First-principles data

According to r²SCAN, the PbCd4S5 (010) surface (C2/m, #12) (7.8 Å film) has a surface energy γ of 0.56 J m⁻². At the HSE06@PBE level, the magnesium metagermanate ilmenite (11-20) surface (9.8 Å film) shows a theoretical band gap of 4.53 eV. Experiment gives bulk MgGeO3 (Pbca) an optical gap of 5.68 eV (polycrystal, 295 K, diffuse reflectance). According to r2SCAN+D3(BJ)-ATM, ordered Mg0.5Zn0.5Al2O4 (F-43m, #216) has a bulk modulus K of 210 GPa. According to GGA-PBE, the CuPt-ordered In0.5Al0.5P (11-20) surface (4.0 Å film) has a CBM depth below vacuum of 3.85 eV. According to GGA-PBEsol, the Cs2PdPt2Se4 (110) surface (Fmmm, #69) (5.7 Å film) (remark: doubtful: the cells may differ in a second way, such as a distortion that only some of them made, so their differences needn't come from the stated change) has a surface energy γ of 0.73 J m⁻². At the r²SCAN level, ordered Cd0.8Hg0.2Se (Imm2, #44) shows a directionally averaged hole effective mass (harmonic mean) of 0.202 m0. According to GGA-PBE, the point defect As_Se in NaLaOSe (R3m, #160) (1 in 13) has a total spin magnetic moment of the cell of 1 μ_B and a largest local magnetic moment (spin contribution) of 0.360 μ_B. At the LDA level, the (001) surface of SrNiO2 (Cmcm) (3.7 Å film) shows a theoretical band gap of 0.00 eV. According to PBE+D3(BJ), the neutral point defect V_Mo (site 3 of 3) in NbMo3Se8 (Pmm2, #25) (24-atom cell) has a density of states within about 0.4 eV of the Fermi energy of 0.638 states/eV per atom. At the GGA-PBE level, the neutral point defect In_Al in In2AlAs3 (Cm, #8) (30-atom cell, from the pure elements) shows an energy of formation of 0.53 eV. According to GGA-PBEsol, the (101) face of CuO (cupric oxide) (P4_2/mmc, #131) (5.1 Å film) (remark: doubtful: it includes the strain energy of another functional's geometry) has a surface energy γ of 1.04 J m⁻². According to PBE+D3(BJ), ordered GaTe0.5Se0.5 (P-3m1, #164) has a theoretical E_g (direct) of 0.404 eV. Experiment gives GaTe0.5Se0.5 (alloy, monoclinic, C2/m) a band gap of 1.8 eV (nanostructure, photoluminescence). At the rev-vdW-DF2 level, a 2D slab of 3R-niobium disulfide (1 layer) shows a work function of 6.24 eV. At the revPBE level, the neutral point defect V_N (next to 2 Nb and 4 Ta) in ordered Ta0.5Nb0.5N (Pmm2, #25) (32-atom cell, from the pure elements) (remark: doubtful: it includes the strain energy of another functional's geometry) shows an energy of formation of 4.64 eV. At the GGA-PBE level, the point defect Hf_Ti in FeB-type titanium monosilicide (1 in 16) shows a substitution energy E_sub of 0.08 eV. According to PET-OMAD-S (machine-learned potential), Ga2Al3Sb5 (C2) has an average volume per atom of 28.9 Å^3/atom.